Crystal; Space group; Case; measured; Theory; Remark; Result
ordered NiGe0.5Si1.5; No. 129; -; -; r2SCAN; -; volume per atom 13.6 A^3/atom
calcite-type AlBO3; -; -; volume 7.91 Å³/atom (diffraction); HSE06; -; volume per atom 7.9 A^3/atom
hexagonal Laves phase Co3Mn2Ge(11-23) slab; -; -; -; r2SCAN; -; surface energy γ 2.01 J/m2
Ti5Gd7O20; No. 6; -; -; r2SCAN; -; heat of formation -3.58 eV atom⁻¹
PbBi6O8(SO4)3; P-1; -; -; DD-RSH-CAM with spin-orbit coupling; -; calculated DD-RSH-CAM direct–fundamental gap difference E_g,dir − E_g 0.33 eV
YMnGe2; Cmcm; -; -; r2SCAN; -; magnetization M 0.00 μ_B/atom
Sn2TeI2; No. 166; -; -; rev-vdW-DF2; -; calculated energy band gap 0.86 eV
Ni2Pt3; P-1; -; -; r2SCAN; -; magnetization M 0.58 μ_B/atom
CeCu4Ag; F-43m; -; -; r2SCAN; -; heat of formation -0.15 eV atom⁻¹
PtSbAs(101) slab; No. 62; -; -; r2SCAN; -; work function 4.87 eV
Ba27O28; No. 139; -; -; r2SCAN; -; heat of formation -2.72 eV atom⁻¹
Pt2Si3; No. 194; -; -; r2SCAN; -; heat of formation -0.54 eV atom⁻¹
Nb3Cd4SbO14; No. 166; -; -; r2SCAN; -; "mass density 6.39 g/cc; energy relative to competing phases 5 meV per atom; atomisation energy per atom 5.13 eV atom⁻¹"
Y5Ni10Al2; Imm2; compare: mixture; -; LDA against the same mixture relaxed again; -; LDA energy relative to the mixture of competing phases 62 meV per atom
Be2Zn2Se3S; No. 31; -; -; DD-r2SCANH with spin-orbit coupling; -; calculated energy band gap 4.11 eV
Bi3La5; No. 193; -; -; r2SCAN+rVV10; -; "rigidity modulus 29 GPa; modulus of elasticity in tension 73 GPa"
Dy7As3Se6; No. 162; -; -; r2SCAN; -; heat of formation -2.05 eV atom⁻¹
Hf29MnN40; No. 12; -; -; r2SCAN; -; "mass density 10.57 g/cc; energy relative to competing phases 23 meV per atom; atomisation energy per atom 7.22 eV atom⁻¹"
Sr20Ge11(110) slab; No. 38; -; -; r2SCAN; on (110), C next to Sr, H to Ge and Sr; "r2SCAN CH4(g) dissociative chemisorption barrier 0.72 eV; kinetic barrier to dissociation of surface-bound CH4 with the r2SCAN meta-GGA 0.87 eV; E_TS for CH4 dissociation in r2SCAN 0.72 eV"
LaCaN3; No. 129; -; -; r2SCAN; -; "mass density 4.69 g/cc; energy relative to competing phases 56 meV per atom; atomisation energy per atom 5.02 eV atom⁻¹"
NiBe32Te32; No. 160; -; -; HSE06; -; calculated band gap with SOC 1.89 eV
Cu12Co2Te13; P1; -; -; r2SCAN; -; heat of formation -0.01 eV atom⁻¹
W2MgY4O12; No. 12; -; -; r2SCAN; -; "mass density 6.40 g/cc; atomisation energy per atom 6.81 eV atom⁻¹"
ZnThAsN; No. 166; -; -; r2SCAN; -; "rigidity modulus 54 GPa; modulus of elasticity in tension 138 GPa"